Computed values

[PET-OMat-S (machine-learned potential)] MnPd2Pt2Ni3 in P4/nmm, 2 + 2 superlattice: heat of formation = -0.1 eV atom⁻¹
[OFR2] V₂Cu₂AlIn in No. 99, 1:1 superlattice (remark: doubtful: it includes the strain energy of another functional's geometry): heat of formation = -0.1 eV atom⁻¹
[PBEsol] TiSnS4 in P-4m2, 2 + 2 superlattice: heat of formation = -0.9 eV atom⁻¹
[PBEsol] Cd₄MgHgSe₄Te₂ in No. 31, 2:2 superlattice: heat of formation = -0.5 eV atom⁻¹
[optPBE-vdW] CrZrTaC₃ in No. 44 (remark: doubtful: it includes the strain energy of another functional's geometry): heat of formation = -0.4 eV atom⁻¹
[OFR2] Cs3RbK2As2 in P3m1 (remark: doubtful: it includes the strain energy of another functional's geometry): heat of formation = -0.4 eV atom⁻¹
[r2SCAN] LiIr₂Si in No. 225: heat of formation = -0.7 eV atom⁻¹
[PBEsol] In₂Ag₃Au₃Sb₂ in No. 25, 1:1 superlattice: heat of formation = 0.0 eV atom⁻¹
[r2SCAN-L] CrB-type YGe in Cmcm (remark: doubtful: it includes the strain energy of another functional's geometry): heat of formation = -0.9 eV atom⁻¹
[SevenNet-0 (machine-learned potential)] PtGe₂ in No. 58: heat of formation = -0.4 eV atom⁻¹
[HSE06] RbScSeS in No. 7, 2:2 superlattice: heat of formation = -1.8 eV atom⁻¹
[PET-OMat-S (machine-learned potential)] CsCdBr3 in P63/mmc: heat of formation = -1.4 eV atom⁻¹; vs measured: formation enthalpy = -743 kJ/mol (powder, 298.1 K, solution calorimetry)
[r2SCAN] Ti₂Pb in No. 63: heat of formation = -0.1 eV atom⁻¹
[r2SCAN] CsAlBiH in P3m1: heat of formation = -0.4 eV atom⁻¹
[r2SCAN] cubic perovskite LaAlO₃: heat of formation = -3.7 eV atom⁻¹; vs measured: LaAlO3 (perovskite, R-3c): formation enthalpy = -1801.6 kJ/mol (298 K)
[PBEsol] ZnRuPt₃ in No. 13, 2:2 superlattice: heat of formation = -0.1 eV atom⁻¹
[LDA] rutile RuO₂ (remark: doubtful: it includes the strain energy of another functional's geometry): heat of formation = -1.4 eV atom⁻¹; vs measured: formation enthalpy = -305.1 kJ/mol (298 K, Kubaschewski thermochemical tables)
[r2SCAN] MoAs₂ in No. 194: heat of formation = -0.2 eV atom⁻¹
[PBEsol] Sr₂LiCuP₂ in No. 25, 1:1 superlattice: heat of formation = -0.9 eV atom⁻¹
[r2SCAN] Fe3Co3Pt2 in P21/m, 2 + 2 superlattice (remark: doubtful: it includes the strain energy of another functional's geometry): heat of formation = -0.1 eV atom⁻¹
[BLYP] Y₁₀BC in No. 10, 1:1 superlattice (remark: doubtful: it includes the strain energy of another functional's geometry): heat of formation = -0.1 eV atom⁻¹
[PBEsol] ZrTiGe₂ in No. 51: heat of formation = -0.6 eV atom⁻¹
[MACE-MPA-0 (machine-learned potential)] HfPdNiAl in F-43m: heat of formation = -0.7 eV atom⁻¹
[PBEsol] BaSrPb₄ in No. 10, 1:1 superlattice: heat of formation = -0.5 eV atom⁻¹